{"formula": "ZnSn₂CuO₄", "sg": "P4/nmm, tetragonal", "xc": "optB86b-vdW", "remark": "doubtful", "magnetic moment per atom [μB/atom]": 0.04}
{"formula": "NbVO₄", "sg": "Cmmm, orthorhombic", "case": "at 4 GPa", "xc": "GGA-PBE", "magnetic moment per atom [μB/atom]": 0.30}
{"formula": "Ru₃Gd₅Be₂", "sg": "I2₁3, cubic", "xc": "PBE+U", "magnetic moment per atom [μB/atom]": 3.60}
{"formula": "CrLaGe₃", "sg": "P6₃/mmc, hexagonal", "case": "-2% biaxial strain in the (0001) plane", "xc": "PW91", "magnetic moment per atom [μB/atom]": 0.27, "measured": "unstrained CrLaGe3 (hexagonal, P63/mmc): saturation moment per atom 0.25 μB"}
{"formula": "CrMnF₄", "sg": "Cmmm, orthorhombic", "xc": "GGA-PBEsol", "magnetic moment per atom [μB/atom]": 0.17}
{"formula": "beta-cobalt", "xc": "RPBE", "magnetic moment per atom [μB/atom]": 1.72, "measured": "saturation moment per atom 1.7 μB (close-packed cubic)"}
{"formula": "VHfO₄", "sg": "P4̄m2, tetragonal", "xc": "GGA-PBE", "magnetic moment per atom [μB/atom]": 0.17}
{"formula": "MnNaAs", "sg": "P4/nmm, tetragonal", "case": "+2.4% biaxial strain in the (110) plane", "xc": "GGA-PBE", "magnetic moment per atom [μB/atom]": 0.00}
{"formula": "VYSe₂Te₂", "sg": "P6̄m2, hexagonal", "case": "on the lattice of ScVSe2Te2", "xc": "LDA", "magnetic moment per atom [μB/atom]": 0.20}
{"formula": "barium monoferrite (BaFe2S4)", "sg": "I4/m", "case": "+1.6% biaxial strain in the (001) plane", "xc": "r2SCAN+rVV10", "magnetic moment per atom [μB/atom]": 0.00}
{"formula": "Fe₄STe₃", "sg": "Pmm2, orthorhombic", "case": "+1% biaxial strain in the (100) plane", "xc": "GGA-PBEsol", "remark": "doubtful", "magnetic moment per atom [μB/atom]": 0.59}
{"formula": "NiMgKO₆I", "sg": "P312, trigonal", "case": "+2.4% biaxial strain in the (0001) plane", "xc": "GGA-PBEsol", "magnetic moment per atom [μB/atom]": 0.20}
{"formula": "Al₂Ni₃Mn", "sg": "P4/mmm, tetragonal", "case": "-1.5% uniaxial strain along [100]", "xc": "GGA-PBEsol", "magnetic moment per atom [μB/atom]": 0.70}
{"formula": "SnVS₄", "sg": "Cmmm, orthorhombic", "case": "at 6 GPa", "xc": "r²SCAN", "magnetic moment per atom [μB/atom]": 0.18}
{"formula": "CaMnAsBi", "sg": "I4/mmm, tetragonal", "case": "+4.5% biaxial strain in the (001) plane", "xc": "HSE03", "magnetic moment per atom [μB/atom]": 0.00}
{"formula": "RuEu₂Ge₃", "sg": "P6₃/mmc, hexagonal", "xc": "PBE+U", "magnetic moment per atom [μB/atom]": 2.37}
{"formula": "spinel copper thiochromite", "case": "at 1.5 GPa", "xc": "r²SCAN", "magnetic moment per atom [μB/atom]": 0.73, "measured": "CuCr2S4 (spinel, Fd-3m) at ambient pressure: saturation moment per atom 0.654 μB (4 K)"}
{"formula": "HgRu₃C", "sg": "Pm3̄m, cubic", "xc": "LDA (VWN)", "magnetic moment per atom [μB/atom]": 0.00}
{"formula": "Mn₈LiNa₃O₁₆", "sg": "Pm, monoclinic", "xc": "r²SCAN", "magnetic moment per atom [μB/atom]": 1.00}
{"formula": "Sr3Ru2NiO9", "sg": "Cmcm", "xc": "PBE+U", "magnetic moment per atom [μB/atom]": 0.40}
{"formula": "CuRb₄PBr₃", "sg": "P6̄m2, hexagonal", "xc": "RPBE", "magnetic moment per atom [μB/atom]": 0.00}
{"formula": "VHfSe₄", "case": "two-dimensional crystal", "xc": "GGA-PBE", "magnetic moment per atom [μB/atom]": 0.19}
{"formula": "VTaSe4", "sg": "Cmmm", "xc": "vdW-DF", "magnetic moment per atom [μB/atom]": 0.29}
{"formula": "Zn₉Ag₂Gd", "sg": "P6₃/mmc, hexagonal", "xc": "PBE+U", "magnetic moment per atom [μB/atom]": 0.61}